formula; space group; system; lab value; functional; remark; result
Zn4In2AsPN8; Pm; -; -; PET-MAD-S 1.6 (machine-learned potential); -; average volume per atom 11.9 A^3/atom
tetragonal Ga₂AgPt₂; No. 127; -; -; PBEsol; -; "density of states N(E) averaged over approximately EF ± 0.2 eV 0.214 states/eV per atom; isotropic shear modulus μ (Hill approximation) 56.48 GPa; polycrystalline Young's modulus (Hill) 153.0 GPa; C11 233.1 GPa; C12 165.7 GPa; C13 112.8 GPa"
monoclinic Sc₈As₃Se₄; No. 12; arsenic-site tin (Sn_As) (site 2 of 2), sublattice concentration 1/6; -; r2SCAN; -; density of states N(E) averaged over approximately EF ± 0.4 eV 0.463 states/eV per atom
SnPdSe₃; -; selenium-site phosphorus (P_Se) (next to 3 Pd) in a sheet, sublattice concentration 1/12; -; PBEsol; doubtful: the average over energy may be far from the value at the Fermi level itself, and can even change the other way; density of states N(E) averaged over approximately EF ± 0.4 eV 0.335 states/eV per atom
hexagonal ZnSrOTe; No. 186; -; -; SevenNet-0 (machine-learned potential); -; E_f -1.65 eV per atom
(100)-oriented tetragonal Al₂CuAgSe₄ surface; No. 121; 14.0 Å thin film; -; PBEsol; -; E_surf 0.95 J/m^2
(101̄1)-oriented rhombohedral KBS₂ surface; No. 167; 10.7 Å thin film; -; PBEsol+D3(BJ); -; valence band maximum below the vacuum level 4.95 eV
(100)-oriented orthorhombic Rh₃GeBi₂ surface; No. 36; 11.6 Å thin film; -; rev-vdW-DF2; -; computed E_gap 0.00 eV
YWO4; Cmmm; (010) surface, 10.3 Å film; -; HSE06; -; electron work function 3.71 eV
PdAu5Cu8; Cmmm; -; -; r2SCAN; -; density of states N(E) averaged over approximately EF ± 0.4 eV 0.278 states/eV per atom
VWGeSi3; P4mm; -; -; PBEsol; -; B0 197 GPa
BaSi2; P4332; Ti substituting for Ba, 1 in 8; undoped BaSi2 (Pnma): band gap = 1.24 eV (diffuse reflectance); HSE06; -; "computed largest spacing between adjacent energy levels near the Fermi level 0.528 eV; computed occupied-unoccupied gap 0.528 eV; net spin magnetization integrated over the cell 2 Bohr magnetons; largest single-site spin moment (m_max) 1.539 Bohr magnetons"
tetragonal SnZnCs₂Te₄; No. 121; -; -; PET-OMat-S (machine-learned potential); -; E_f -0.67 eV per atom
Cu2ZnSnS4; I-4; Ir substituting for Sn, 1 in 4; -; r²SCAN+rVV10; doubtful; "net spin magnetization integrated over the cell 1 Bohr magnetons; largest single-site spin moment (m_max) 0.480 Bohr magnetons"
tetragonal Al₂Mg₆Sr; No. 123; neutral magnesium vacancy (V_Mg) (site 1 of 3), pure-element reservoirs, 72-atom supercell; -; HSE06; doubtful: it includes the strain energy of another functional's geometry; formation energy E_f 0.93 eV
cubic AgTeF₆; No. 225; neutral interstitial fluorine (Fᵢ), 32 atoms per supercell; -; r2SCAN; -; max. displacement of host atoms 0.153 Å
NbV2Al; Fm-3m; W substituting for Nb, 1 in 8; -; SCAN+rVV10; -; "net spin magnetization integrated over the cell 0.960 Bohr magnetons; largest single-site spin moment (m_max) 2.042 Bohr magnetons"
tetragonal IrFe₇; No. 139; neutral iron vacancy (V_Fe) (site 1 of 3), 32-atom host supercell, Fe-rich regime; -; MACE-MPA-0 (machine-learned potential); -; formation energy E_f 1.82 eV
BeCdZnTe3; P3m1; (11-20) surface, 6.4 Å film; -; HSE12; -; EA 3.43 eV
orthorhombic Zn₂MgO₃; No. 38; zinc-site manganese (Mn_Zn) (site 3 of 4), sublattice concentration 1/8; -; r²SCAN+rVV10; -; "net spin magnetization integrated over the cell 5 Bohr magnetons; largest single-site spin moment (m_max) 4.207 Bohr magnetons"
orthorhombic Rh₆MnSc; No. 47; neutral oxygen interstitial defect (Oᵢ), 32 atoms per supercell; -; r²SCAN+rVV10; -; "density of states N(E) averaged over approximately EF ± 0.4 eV 0.948 states/eV per atom; net spin magnetization integrated over the cell 0.001 Bohr magnetons; largest single-site spin moment (m_max) 3.815 Bohr magnetons"
triclinic ordered Hf₂.₅Ti₁.₅Ru; No. 1; -; -; PBEsol; -; E_f -0.26 eV per atom
monoclinic AcNa₂SbTe₄; No. 10; tellurium-site bismuth (Bi_Te) (next to 2 Ac, 3 Na and 1 Sb), sublattice concentration 1/16; -; r2SCAN; doubtful: the cells may differ in a second way, such as a distortion that only some of them made, so their differences needn't come from the stated change; "unit cell dimension b 4.711 Å; per-atom volume change ΔV/V0 1.922 %"
Rb2CaH4; I4/mmm; -; volume = 21.57 Å³/atom (diffraction); MACE-MPA-0+D3(BJ) (machine-learned potential); -; average volume per atom 20.4 A^3/atom